Calculated properties

Q: What does PBEsol give for ordered HgS0.5Se0.5 [P3m1] (+2% uniaxial strain along [0001])?
A: The mean lateral strain ε_lat is -0.636 %.

Task: estimate the WC result for Co2Al5 [P63/mmc] (+2.4% biaxial strain in the (0001) plane, other dimensions held).
Answer: DOS within ~0.4 eV of E_F 0.299 states/eV per atom

Q: What does r2SCAN+rVV10 give for TaNb4N5 [R-3m] (at 12 GPa)?
A: The DOS within ~0.2 eV of E_F is 0.449 states/eV per atom.

Task: estimate the PBEsol result for Cu3Au-type Ni3Mn (+1% biaxial strain in the (111) plane).
Answer: magnetization M 1.1 Bohr magnetons per atom
In the lab, unstrained Ni3Mn (Cu3Au(L1_2) type, ordered, Pm-3m) shows a saturation moment per atom of 1.1 μB (extrapolated to 0 K, highest reported value).

Task: estimate the PBEsol result for Cu2TaCo3 [Cm].
Answer: mass density 11.38 g cm⁻³, mean nearest-neighbor separation 2.440 Å, a-axis lattice constant 10.63 Å, lattice parameter b 3.581 Å, c-axis lattice parameter 7.433 Å and β (conventional cell) 90.10 degrees

Task: estimate the PBE result for ordered Ge1.5Si1.5N4 [Imm2] (+2.25% uniaxial strain along [100], other dimensions held).
Answer: mean nearest-neighbor separation 1.884 Å, shortest bond length from N to its first coordination sphere 1.831 Å and longest N bond length in the first coordination shell 2.018 Å

Q: What does LDA give for HfNb3O8 [Immm]?
A: The DOS within ~0.4 eV of E_F is 0.533 states/eV per atom.

Task: estimate the PBEsol result for beta-tridymite SiO2 [P63/mmc] (-3% uniaxial strain along [1-100]).
Answer: elastic strain energy 7.106 meV/atom and uniaxial stress (tension positive) -4.367 GPa

Task: estimate the HSE06 result for BaSrRu2O6 [Imm2] (+2% biaxial strain in the (001) plane).
Answer: magnetization M 0.4 Bohr magnetons per atom

Q: What does r2SCAN give for AlInGa6Sb8 [F-43m] (+3% biaxial strain in the (110) plane)?
A: The elastic strain energy is 17.57 meV/atom and the mean in-plane stress σ_∥ (positive = tensile) is 3.039 GPa.

Task: estimate the HSEsol result for Ga4Al3As7 [R3m].
Answer: calculated direct band gap 1.649 eV

Task: estimate the MACE-MPA-0 (machine-learned potential) result for spinel mercury thiochromite.
Answer: E_f -0.6 eV atom⁻¹

Q: What does PBE give for TiGe [F-43m] (remark: without LO-TO splitting)?
A: The highest optical phonon frequency at Γ is 241 cm^-1.

Task: estimate the r2SCAN result for ordered SnS1.5Te0.5 [C2].
Answer: V/N 32 Å3/atom

Task: estimate the PBE+D3(BJ) result for Sn2GeSe6 [C2/m] (-1.2% biaxial strain in the (001) plane).
Answer: longest Ge bond length in the first coordination shell 2.608 Å and ε_zz (z normal to the (001) plane) 0.933 %

Q: What does LDA give for AlIn3As4 [P-43m] (+4.5% shear strain between [110] and [001])?
A: The elastic strain energy is 6.692 meV/atom and the shear stress component is 1.794 GPa.

Q: What does PBEsol give for copper tantalum selenide [P-43m]?
A: The a-axis lattice constant is 5.602 Å, the mass density is 6.494 g cm⁻³ and the mean nearest-neighbor separation is 2.434 Å.
Measurements on it find a = 5.661 Å (single crystal, 298 K, single-crystal X-ray diffraction).

Task: estimate the PBEsol result for Co4HfZrSi4 [Cmmm].
Answer: longest Hf bond length in the first coordination shell 3.019 Å

Q: What does PBEsol give for a 2D sheet of ordered MoTe1.5S0.5 (remark: doubtful)?
A: The EA is 4.1 eV.

Task: estimate the PBE result for wurtzite Si0.5Ge0.5 (+1.6% biaxial strain in the (10-10) plane) (remark: without LO-TO splitting).
Answer: highest optical phonon frequency at Γ 390 cm^-1
In the lab, Si0.5Ge0.5 (diamond-type random alloy, Fd-3m) shows a highest zone-centre phonon of 490 cm⁻¹ (film, 300 K, Raman scattering).

Q: What does PBEsol give for Mn3Co3GaPb [P4mm] (on the lattice of Mn3Co3GaGe)?
A: The magnetization M is 1.1 Bohr magnetons per atom.

Task: estimate the PBEsol result for ordered AlP0.25As0.75 [Amm2].
Answer: bulk modulus 76 GPa

Task: estimate the RPBE result for ordered W0.5Mo0.5N [P3m1] (-1% biaxial strain in the (0001) plane).
Answer: DOS within ~0.2 eV of E_F 0.351 states/eV per atom

Q: What does PET-OMAD-S (machine-learned potential) give for BaTaO3 [Pm-3m] (-1.5% biaxial strain in the (111) plane) (remark: without LO-TO splitting)?
A: The highest optical phonon frequency at Γ is 592 cm^-1.

Task: estimate the PBE result for Ga2ScN3 [P63mc].
Answer: hole effective mass m_h* harmonically averaged over directions 0.627 m_e, polycrystalline shear modulus in the Voigt-Reuss-Hill approximation 68.58 GPa, aggregate Young's modulus Y (VRH) 179.2 GPa, elastic tensor component C11 267.3 GPa and elastic tensor component C12 103.4 GPa

Q: What does PET-MAD-S 1.6 (machine-learned potential) give for MgSnBi2 [R3m] (remark: without LO-TO splitting)?
A: The highest optical phonon frequency at Γ is 269 cm^-1.

Task: estimate the PBEsol result for SrHf7 [Pmm2] (+1.5% biaxial strain in the (001) plane).
Answer: a-axis lattice constant 3.238 Å, lattice parameter b 10.40 Å, c-axis lattice parameter 5.598 Å, mass density 11.77 g cm⁻³, mean nearest-neighbor separation 3.111 Å and shortest bond length from Hf to its first coordination sphere 3.040 Å

Q: What does SevenNet-0 (machine-learned potential) give for CaNaO2 [P4/mmm]?
A: The bulk modulus is 72 GPa.

Task: estimate the PBE result for TiVSi2 [Cmmm] (at 4 GPa).
Answer: density of states at the Fermi level 0.642 states/eV per atom

Task: estimate the PBEsol result for mercury(II) telluride [P3221] (remark: doubtful).
Answer: average electron effective mass 0.29 m_e
In the lab, HgTe (zincblende, F-43m) shows an electron mass of 0.028 m_e.

Task: estimate the PET-MAD-S 1.6 (machine-learned potential) result for TaVS5 [I4mm] (remark: without LO-TO splitting).
Answer: highest optical phonon frequency at Γ 464 cm^-1

Task: estimate the PBE result for α-bismuth iron oxide (remark: not the ground state).
Answer: mass density 8.361 g cm⁻³, mean nearest-neighbor separation 2.060 Å, a-axis lattice constant 5.570 Å, c-axis lattice parameter 13.88 Å and mean bond length between the Fe site and its 6 nearest neighbours 2.023 Å
Experimentally, it has a density of 8.37 g/cm³ and a = 5.56, c = 13.75 Å (rhombohedral perovskite, 298 K, X-ray diffraction).